Simulation summary

When CaAl2Te4 [I422] is calculated with DFT (PBEsol), the volume is 30.2 Å³/atom.

When MgZnO2 [P3m1] (-3% uniaxial strain along [11-20]) is calculated with DFT (PBEsol), the volume is 11.7 Å³/atom.

When Pt2Ti3Si4 [No. 156] is calculated with mBEEF, the volume is 16.3 Å³/atom.

When Sc3TiO2 [No. 194] (at a pressure of 6 GPa) is calculated with MACE-MPA-0 (machine-learned potential), the volume is 13.5 Å³/atom.

When Sr3SnH2 [No. 63] is calculated with r2SCAN+rVV10, the volume is 26.7 Å³/atom.

When selenium(VI) oxide [No. 63] is calculated with rev-vdW-DF2, the volume is 19.4 Å³/atom. Measurements on SeO3 (P-421c) find a volume of 15.32 Å³/atom (diffraction).

When ordered Ni3In0.5Al0.25Ga0.25 [No. 139] is calculated with DFT (PBEsol), the volume is 11.7 Å³/atom.

We ran r2SCAN meta-GGA on Ti4IrAl5 [No. 123] and found that its volume is 15.7 Å³/atom.

When LaScPtCoZn4 [No. 38] is calculated with DFT (PBEsol), the volume is 17.4 Å³/atom.

When CsNaInBi [No. 160] is calculated with DFT-LDA, the volume is 38.1 Å³/atom.

We ran DFT (PBEsol) on barium digermanide [No. 164] and found that its volume is 26.9 Å³/atom. Experimentally, BaGe2 (I41/amd) has a volume of 27.76 Å³/atom (diffraction).

We ran MACE-MPA-0 (machine-learned potential) on Nb7Ni [No. 139] and found that its volume is 17.3 Å³/atom.

When cubic perovskite SrVO3 is calculated with r2SCAN meta-GGA, the volume is 11.2 Å³/atom. Measurements on SrVO3 (Pm-3m) find a volume of 11.35 Å³/atom (diffraction).

When Lu3Cu3SeS5 [No. 157] is calculated with r2SCAN meta-GGA, the volume is 19.9 Å³/atom.

We ran DFT (PBEsol) on Mn2Ir2Co2GaSi [No. 115] and found that its volume is 12.3 Å³/atom.

When Mn2Co3Si [P63/mmc] is calculated with r2SCAN meta-GGA, the volume is 12.2 Å³/atom.